{"compound": "tetragonal HgCuAgSiTe4", "space_group": "I-4, No. 82", "method": "PBEsol", "formation energy [eV per atom]": -0.1}
{"compound": "trigonal MoW3S4Te4", "space_group": "P3m1, No. 156", "system": "-3% equibiaxial strain in (0001), other strain components zero", "method": "PET-OMAD-S+D3(BJ) (machine-learned potential)", "remark": "without LO-TO splitting", "highest zone-center phonon frequency [cm⁻¹]": 435}
{"compound": "tetragonal PdSe", "space_group": "P42/mmc, No. 131", "system": "pressurized to 6 GPa", "method": "PBEsol", "volume [Å³ per atom]": 20, "measured": "PdSe (P42/mbc) at ambient pressure: volume 19.50 Å³/atom (153 K, diffraction)"}
{"compound": "NaCaInF6", "space_group": "P3", "method": "PBEsol", "calculated band gap [eV]": 4.5}
{"compound": "tetragonal CuSc2Mg2", "space_group": "I4/mmm, No. 139", "system": "-1.5% strain along [100], no Poisson relaxation", "method": "r2SCAN", "lowest optical phonon at the zone centre (negative if imaginary) [cm⁻¹]": 124.3}
{"compound": "cubic Ag2YMg", "space_group": "Fm-3m, No. 225", "method": "PET-OMAD-S (machine-learned potential)", "formation energy [eV per atom]": -0.3}
{"compound": "tetragonal BaLi2Se2", "space_group": "I4/mmm, No. 139", "method": "SCAN+rVV10", "hole mass (harmonic mean over directions) [m_e]": 0.640}
{"compound": "rhombohedral GaGeSbSe4", "space_group": "R3m, No. 160", "system": "at the lattice parameters of ScGeSbSe4", "method": "r²SCAN+rVV10", "density of states within about 0.2 eV of the Fermi level [states/eV per atom]": 0.101}
{"compound": "orthorhombic Al4Ni2IrRu", "space_group": "Pmm2, No. 25", "method": "PBEsol", "density of states within about 0.2 eV of the Fermi level [states/eV per atom]": 0.438}
{"compound": "MgZn2SSe2", "space_group": "I-4m2", "method": "DD-r²SCANH", "calculated band gap [eV]": 3.5}
{"compound": "rhombohedral WY6O12", "space_group": "R-3, No. 148", "system": "under uniaxial strain of -2.4% in the [0001] direction", "method": "HSE06", "calculated smallest direct gap [eV]": 4.743, "energy relative to the unstrained cell [meV/atom]": 5.722, "uniaxial stress, positive in tension [GPa]": -5.796}
{"compound": "Zn3Hg3Se5Te", "space_group": "P3m1", "method": "PBEsol", "lowest optical phonon at the zone centre (negative if imaginary) [cm⁻¹]": 16.58}
{"compound": "trigonal Pt2Hf3SSe9", "space_group": "P3m1, No. 156", "method": "RS-DDH+SOC", "calculated band gap [eV]": 0.6}
{"compound": "monoclinic SnRbH2", "space_group": "C2, No. 5", "method": "N12-SX", "calculated band gap [eV]": 2.5}
{"compound": "tetragonal Sn2Ag2Ba", "space_group": "I4/mmm, No. 139", "system": "under biaxial strain of +0.75% in the (100) plane", "method": "TM", "volume [Å³ per atom]": 26, "measured": "unstrained Sn2Ag2Ba (I4/mmm): volume 26.26 Å³/atom (diffraction)"}
{"compound": "orthorhombic Al2Ru4NbTi", "space_group": "Pmm2, No. 25", "method": "SevenNet-l3i5 (machine-learned potential)", "volume [Å³ per atom]": 15}